Ti2S3Te (space group P3m1), at 4 GPa / LDA (VWN) / density of states within about 0.2 eV of the Fermi energy 0.356 states/eV per atom
Ga7AsSb6 (space group I-4m2) / PET-OMAD-S (machine-learned potential) (remark: without LO-TO splitting) / highest Γ-point phonon frequency 234 cm⁻¹
U-Zn-Ga compound UZnGa (space group P63/mmc) / DFT-r2SCAN / net magnetization 1.01 Bohr magnetons per atom
Sc-Ni-Li compound ScNi4Li (space group F-43m) / DFT-PBEsol / density of states within about 0.2 eV of the Fermi energy 0.896 states/eV per atom
AgAlSe2 (silver aluminum selenide) (space group P-4m2), (001) in-plane biaxial strain of +1.5% / AM05 / calculated band gap 0.68 eV; vs measured: unstrained AgAlSe2 (I-42d): band gap = 2.55 eV
Co-Mn-Pd compound Co2MnPd (space group P4/nmm) / PET-OMat-S (machine-learned potential) / formation energy 0.03 eV per atom
YZrSbO6 (space group P-31m) / rSCAN (remark: doubtful: it includes the strain energy of another functional's geometry) / energy relative to the ordered P312 structure 18.14 meV atom⁻¹
barium copper silicide BaCu2Si (space group Pmmn), at the lattice parameters of BaNi2Si / WC / density of states within about 0.2 eV of the Fermi energy 0.412 states/eV per atom
PdCoAu6 (space group I4/mmm) / WC / net magnetization 0.25 Bohr magnetons per atom
Mn-Ir-Ga compound MnIr3Ga4 (space group Im-3m) / BEEF-vdW (remark: not the ground state) / formation energy -0.27 eV per atom
Hf-Ta compound HfTa (space group Pm-3m), (001) in-plane biaxial strain of -0.75% / DFT-PBEsol / density of states within about 0.2 eV of the Fermi energy 1.801 states/eV per atom / Fermi velocity averaged over the Fermi surface 4.395 10⁵ m/s / elastic strain energy -0.014 meV atom⁻¹ / average of the two in-plane principal stresses (tension taken as positive) -0.235 GPa
potassium strontium cadmium telluride K2SrCd2Te4 (space group C2/m), -2.4% (010) biaxial strain, out-of-plane dimension fixed / DFT-PBEsol / elastic strain energy 6.346 meV atom⁻¹ / average of the two in-plane principal stresses (tension taken as positive) -1.167 GPa
K2Cd2STeSe (space group Cm), +1.5% biaxial strain in the (001) plane, other dimensions held / CHGNet 0.3.0 (machine-learned potential) / elastic strain energy 1.310 meV atom⁻¹ / average of the two in-plane principal stresses (tension taken as positive) 0.408 GPa
lithium lanthanum iron oxide LiLa2FeO6 (space group R-3), -0.75% [0001] uniaxial strain / WC (remark: not the ground state) / net magnetization 0.30 Bohr magnetons per atom
Y-Ru-Ni compound Y4RuNi3 (space group I4/mmm), 50% unlike-species pairs, I4/mmm ordering / WC (remark: doubtful: it includes the strain energy of another functional's geometry) / energy relative to the ordered P4/mmm structure 5.249 meV atom⁻¹
ordered NaBr0.5I0.5 (space group R-3m) / evGW0@r²SCAN / calculated lowest direct bandgap 6.103 eV